According to HSE06 hybrid DFT, strontium zinc oxide (Sr₂Zn₃O₅) (Immm) has a calculated lowest direct bandgap of 2.63 eV, a calculated band gap including spin-orbit coupling of 2.00 eV, a density ρ of 5.78 g/cm3 and a signed distance to the hull of all other phases (positive above) of 95 meV atom⁻¹. According to HSE06 hybrid DFT, AgAlP₂Se₆ (C2) has a calculated lowest direct bandgap of 2.28 eV and a calculated band gap including spin-orbit coupling of 1.98 eV. In the lab, AgAlP2Se6 (monoclinic) shows a band gap of 2.42 eV. At the HSE06 hybrid DFT level, ordered Sn₀.₂₅Ge₀.₂₅Si₀.₅ (I4̄2d) shows a calculated lowest direct bandgap of 1.20 eV and a calculated band gap including spin-orbit coupling of 0.97 eV. According to HSE06 hybrid DFT, KNd2NbO6 (P21/c) (remark: 4f levels left out) has a calculated lowest direct bandgap of 5.30 eV and a calculated band gap including spin-orbit coupling of 5.21 eV. At the HSE06 hybrid DFT level, lithium lead indium oxide (LiPbInO₄) (P4₃22) shows a calculated lowest direct bandgap of 2.79 eV. At the HSE06 hybrid DFT level, cadmium indium selenide (Cd₃In₂Se₆) (R3) shows a calculated lowest direct bandgap of 1.67 eV and a calculated band gap including spin-orbit coupling of 1.53 eV. According to HSE06 hybrid DFT, half-Heusler ThRhSb has a calculated lowest direct bandgap of 1.65 eV and a calculated band gap including spin-orbit coupling of 1.14 eV. At the HSE06 hybrid DFT level, K3Tb(PO4)2 (P-3m1) (remark: 4f levels left out) shows a calculated lowest direct bandgap of 6.79 eV and a calculated band gap including spin-orbit coupling of 6.69 eV. At the HSE06 hybrid DFT level, Li₃Ni₄SbO₈ (C2/m) shows a calculated lowest direct bandgap of 3.28 eV. At the HSE06 hybrid DFT level, Al2CS (R-3m) shows a calculated lowest direct bandgap of 3.97 eV. According to HSEsol, Ga2TeSe4 (I4/m) has a calculated lowest direct bandgap of 2.48 eV, a calculated band gap including spin-orbit coupling of 2.20 eV, a density ρ of 5.43 g/cm3 and a signed distance to the hull of all other phases (positive above) of -8 meV atom⁻¹. According to HSE06 hybrid DFT, langasite-type STGS has a calculated lowest direct bandgap of 5.90 eV. According to HSE06 hybrid DFT, BaIn2Se4 (Fddd) has a calculated lowest direct bandgap of 2.69 eV, a calculated band gap including spin-orbit coupling of 2.55 eV, a density ρ of 5.04 g/cm3 and a signed distance to the hull of all other phases (positive above) of -48 meV atom⁻¹. Experiment gives BaIn2Se4 (Fddd) a band gap of 2.62 eV (single crystal, 11 K, optical energy gap). According to HSE06 hybrid DFT, barium magnesium sulfide (BaMg₂S₃) (Immm) has a calculated lowest direct bandgap of 3.31 eV. At the HSE06 hybrid DFT level, zinc metaarsenite (P2₁/c) shows a calculated lowest direct bandgap of 5.00 eV. At the r2SCANh level, Y2(CN2)3 (C2/m) shows a calculated lowest direct bandgap of 3.67 eV, a density ρ of 3.54 g/cm3 and a signed distance to the hull of all other phases (positive above) of -216 meV atom⁻¹. According to HSE06 hybrid DFT, lanthanum magnesium aluminum oxide (LaMgAl₃O₇) (Cmm2) has a calculated lowest direct bandgap of 5.69 eV. According to HSE06 hybrid DFT, yttrium scandium oxide (YSc₃O₆) (P2₁/m) has a calculated lowest direct bandgap of 4.29 eV, a calculated band gap including spin-orbit coupling of 4.29 eV, a density ρ of 4.63 g/cm3 and a signed distance to the hull of all other phases (positive above) of 58 meV atom⁻¹. At the r2SCAN meta-GGA level, fergusonite erbium niobate (remark: 4f levels left out) shows a calculated lowest direct bandgap of 4.29 eV. At the HSE06 hybrid DFT level, chalcopyrite copper aluminum ditelluride shows a calculated lowest direct bandgap of 2.27 eV and a calculated band gap including spin-orbit coupling of 2.04 eV. Experimentally, it has a band gap of 2.06 eV (approximate). At the HSE06+D3 level, dysprosium indium oxide (Dy₃In₅O₁₂) (Ia3̄d) (remark: 4f levels left out) shows a calculated lowest direct bandgap of 3.54 eV and a calculated band gap including spin-orbit coupling of 3.53 eV. According to HSE06 hybrid DFT, Sr2Ge (Fm-3m) has a calculated lowest direct bandgap of 0.76 eV. According to HSE06 hybrid DFT, copper cadmium gallium telluride (CuCd₂GaTe₄) (I4̄2m) has a calculated lowest direct bandgap of 1.32 eV, a calculated band gap including spin-orbit coupling of 1.05 eV, a density ρ of 5.74 g/cm3 and a signed distance to the hull of all other phases (positive above) of 21 meV atom⁻¹. According to HSE06 hybrid DFT, Cu₂InBSe₄ (I4̄) has a calculated lowest direct bandgap of 1.75 eV and a calculated band gap including spin-orbit coupling of 1.66 eV. According to HSE06 hybrid DFT, CuAlP₂S₆ (R3) has a calculated lowest direct bandgap of 3.34 eV. According to HSE06 hybrid DFT, Cd₄SiSe₆ (Cc) has a calculated lowest direct bandgap of 1.78 eV, a calculated band gap including spin-orbit coupling of 1.73 eV, a density ρ of 5.33 g/cm3 and a signed distance to the hull of all other phases (positive above) of 12 meV atom⁻¹. Measurements on it find a band gap of 1.95 eV (monoclinic), a band gap of 1.74 eV (single crystal, direct, photocurrent quantum yield spectra) and a density of 5.58 g/cm³ (α, monoclinic, X-ray density, X-ray diffraction). According to HSE06 hybrid DFT, lithium aluminum selenide (I4̄2d) has a calculated lowest direct bandgap of 3.93 eV. In experiments on LiAlSe2 (Pna21), the band gap is 3.6 eV (powder, optical band gap). According to HSE06 hybrid DFT, rubidium titanium tantalum oxide (RbTiTaO₅) (Pnma) has a calculated lowest direct bandgap of 4.86 eV. According to HSE06 hybrid DFT, BeAl₂SiN₄ (Pmn2₁) has a calculated lowest direct bandgap of 6.51 eV. According to r2SCAN+rVV10, TlAuTe3 (P21/m) has a calculated lowest direct bandgap of 0.46 eV. At the HSE06 hybrid DFT level, calcium lanthanum selenide (CaLa₂Se₄) (I4̄2d) shows a calculated lowest direct bandgap of 2.60 eV and a calculated band gap including spin-orbit coupling of 2.44 eV. According to HSE06 hybrid DFT, NiSi3P4 (I-42m) has a calculated lowest direct bandgap of 1.00 eV.